Simulation summary

Formula & Symmetry & Case & Method & Remark & Result & measured \\
\hline
C$_3$Ge$_{11}$InSn$_3$ & P1, triclinic & close pair & HSE06 hybrid DFT & doubtful: it includes the strain energy of another functional's geometry & pair interaction energy E$_{int}$ (negative values indicate attraction) -0.359 eV & - \\
CoPdPt$_2$ & R$\bar{3}$m, rhombohedral & (11$\bar{2}$0) facet, 6.8 Å film & HSE12 & - & electronic DOS in a window of about ±0.2 eV centered on the Fermi energy 0.258 states/eV per atom; spin polarization P close to the Fermi level -18.30 %; maximum local spin moment 2.549 μB & - \\
Cd$_4$Se$_5$TeZn$_2$ & Cm, monoclinic & neutral cadmium self-interstitial, 36-atom cell & HSE06 hybrid DFT & - & calculated largest energy gap near the Fermi level 0.544 eV; calculated energy of the lowest unoccupied state relative to the highest occupied state 0.065 eV & - \\
O$_6$Ta$_2$V & C2/m, monoclinic & - & LDA+U & - & magnetization M 0.3 μB/atom & - \\
Au$_3$Ba$_2$GeSn$_4$ & P$\bar{4}$m2, tetragonal & neutral germanium-on-tin antisite defect (site 1 of 3), 30-atom cell & HSEsol & - & electronic DOS in a window of about ±0.4 eV centered on the Fermi energy 0.329 states/eV per atom & - \\
Bi$_2$PtSr$_6$ & P$\bar{6}$2m, hexagonal & neutral platinum-on-bismuth antisite defect, 27-atom cell & r2SCAN meta-GGA & - & mean outward relaxation of the nearest neighbours around the defect -0.142 Å; maximum change in position of a host atom 0.225 Å & - \\
D019 Fe3Ge & P63/mmc & - & r2SCAN meta-GGA & - & cell length a 5.170 Å; c lattice constant 4.229 Å & a = 5.175, c = 4.226 Å \\
PtTe & R$\bar{3}$m, rhombohedral & tin substituting for platinum, 1 in 14 & r2SCAN meta-GGA & doubtful: it includes the strain energy of another functional's geometry & substitutional energy 0.9 eV & - \\
FePTi & P$\bar{6}$2m, hexagonal & - & optB86b-vdW+SOC & - & electronic DOS in a window of about ±0.2 eV centered on the Fermi energy 0.766 states/eV per atom & - \\
GeNiTa & Pnma, orthorhombic & (001) facet, 14.2 Å film & optB86b-vdW & doubtful: it includes the strain energy of another functional's geometry & surface energy σ 2.7 J m⁻² & - \\
C$_2$HfNTi$_2$ & P3m1, trigonal & - & DFT (PBEsol) & - & electronic DOS in a window of about ±0.4 eV centered on the Fermi energy 0.221 states/eV per atom & - \\
beta-Ge$_3$N$_4$ & P6$_3$/m, hexagonal & tantalum substituting for germanium, 1 in 12 & r2SCAN meta-GGA & - & cell length a 8.054 Å; c lattice constant 3.126 Å; doped-site bond distance d$_{avg}$, averaged over the 4 nearest neighbours 1.966 Å; lattice volume change on a per-atom basis 2.561 % & - \\
FePbO3 & R-3 & sheet, 2 layers & r2SCAN+rVV10 & doubtful: the gap is so narrow that the bands may be crossed or inverted & calculated electronic band gap 0.1 eV & - \\
La$_2$RhSi$_3$ & P6/mmm, hexagonal & neutral lanthanum-on-rhodium antisite defect, 24-atom cell, from the pure elements & r2SCAN+SOC & doubtful: it includes the strain energy of another functional's geometry & formation enthalpy 3.6 eV & - \\
Se$_2$SnZn & P6$_3$mc, hexagonal & sheet, 2 layers & HISS & doubtful & E$_{vac}$ − E$_{CBM}$ 5.9 eV & - \\
In4HgSeTe2 & P2/m & - & N12 & - & electronic DOS in a window of about ±0.4 eV centered on the Fermi energy 0.388 states/eV per atom & - \\